DFT results

Within r2SCAN meta-GGA, the neutral hydrogen interstitial in NbMoCr2C2 in P4mm (24-atom supercell) is found to have a D(E) averaged from about 0.4 eV below to about 0.4 eV above EF of 0.613 states/eV per atom.
CsAlTe3 in P21/c was studied in HSE06 hybrid DFT, where its calculated maximum gap around the Fermi energy equals 2.221 eV and its calculated HOMO-LUMO gap equals 2.221 eV.
Within DFT (PBEsol), a rhenium dopant on a scandium site in zircon scandium orthovanadate (1/6 substitution) (remark: doubtful) is found to have a substitution energy of 8.3 eV.
TiNi2Al3 in P4/mmm was studied in r2SCAN meta-GGA, where its D(E) averaged from about 0.4 eV below to about 0.4 eV above EF equals 0.524 states/eV per atom.
Within HSE06+D3, Hf2SSe3 in Pmn21 is found to have an electron band mass of 0.53 m0.
Within r2SCAN meta-GGA, Ti2FeCoSb2 in I-42d is found to have a D(E) averaged from about 0.4 eV below to about 0.4 eV above EF of 0.356 states/eV per atom, a spin polarisation near the Fermi level of -72.90 % and a largest atomic spin magnetic moment of 1.839 μB.
A chlorine dopant on a fluorine site (site 3 of 3) in Mg2AgF5 in Cmcm (1/30 substitution) was studied in LC-ωPBE, where its calculated maximum gap around the Fermi energy equals 9.718 eV and its calculated HOMO-LUMO gap equals 9.718 eV.
A neutral molybdenum antisite on the niobium site in Nb3Mo5 in Im-3m (32-atom supercell) was studied in HISS, where its D(E) averaged from about 0.4 eV below to about 0.4 eV above EF equals 0.469 states/eV per atom.
a (0001)-oriented CoNi2Al4 surface in R-3m (19.4 Å thick film) was studied in vdW-DF-cx, where its D(E) averaged from about 0.2 eV below to about 0.2 eV above EF equals 0.224 states/eV per atom.
Within B1WC, a vanadium dopant on a germanium site in Ag2ZnGeTe4 in I-4 (1/4 substitution) is found to have a calculated maximum gap around the Fermi energy of 0.671 eV, a total spin magnetic moment of the cell of 1 μB and a largest atomic spin magnetic moment of 1.768 μB.
Within HSE06 hybrid DFT, the (110) surface of Fr2NaInF6 in Fm-3m (6.4 Å film) is found to have a calculated energy gap of 6.8 eV.
Within HSE06 hybrid DFT, a silicon dopant on a germanium site (site 2 of 7) in Sn5Ge7 in Cm (7.14% Si-doped) is found to have a D(E) averaged from about 0.4 eV below to about 0.4 eV above EF of 0.036 states/eV per atom.
Within vdW-DF2, a (010)-oriented TiCoNi4Al4 surface in Cm (4.1 Å thick film) is found to have a D(E) averaged from about 0.2 eV below to about 0.2 eV above EF of 0.758 states/eV per atom.
A vanadium dopant on a gallium site in β-gallium(II) selenide (1/16 substitution) was studied in HSE06+D3(BJ), where its calculated maximum gap around the Fermi energy equals 1.316 eV, its calculated HOMO-LUMO gap equals 1.316 eV, its total spin magnetic moment of the cell equals 2 μB and its largest atomic spin magnetic moment equals 1.988 μB. When undoped GaSe (P63/mmc) is measured, the band gap is 2.0 eV.
The (11-20) surface of YPd2ZnGa2 in P-3m1 (8.5 Å film) was studied in mBEEF (remark: doubtful: it includes the strain energy of another functional's geometry), where its surface energy γ equals 1.2 J/m².
The (110) surface of Sc4AgZn5 in P4/mmm (6.9 Å film) was studied in r2SCAN meta-GGA, where its electron work function equals 4.0 eV.
Within PBEsol+DMFT, a neutral vacant silicon site (site 3 of 3) in Zr2RhPt3Si4 in P-4m2 (40-atom supercell) is found to have a maximum dynamically screened moment of a d shell in the paramagnetic state of 0.025 μB and a maximum equal-time d-shell moment of 1.192 μB.
a (0001)-oriented Co2Pt3Ni surface in P-3m1 (19.3 Å thick film) was studied in r2SCAN+rVV10, where its surface energy γ equals 1.6 J/m².
A neutral vacant nickel site (next to 12 Ni) in FeNi7 in I4/mmm (32-atom supercell) was studied in r2SCAN meta-GGA (remark: doubtful: the average over energy may be far from the value at the Fermi level itself, and can even change the other way), where its spin polarisation near the Fermi level equals -67.49 %.
Within DFT (PBEsol), a (100)-oriented AuAg2In surface in I4/mmm (4.1 Å thick film) (remark: doubtful) is found to have a D(E) averaged from about 0.2 eV below to about 0.2 eV above EF of 0.256 states/eV per atom.
Within DFT (PBEsol), Rb3RhCl5F in Cm (remark: doubtful: the cell and its end members may not have kept one structure) is found to have a ΔE_mix vs. P-3m1 Rb3RhCl6 and P-3m1 Rb3RhF6 of 5.881 meV atom⁻¹.
Lu substituting for Mg in rock-salt MgSe in Fm-3m (1 in 27) was studied in HSE06 hybrid DFT (remark: doubtful), where its substitution energy equals -0.5 eV.
Sc5CO5 in C2/m was studied in HSEsol, where its D(E) averaged from about 0.4 eV below to about 0.4 eV above EF equals 0.152 states/eV per atom.
a (10-10)-oriented alpha-uranyl oxide surface in P-3m1 (13.0 Å thick film) was studied in HSE06 hybrid DFT, where its EA equals 5.3 eV.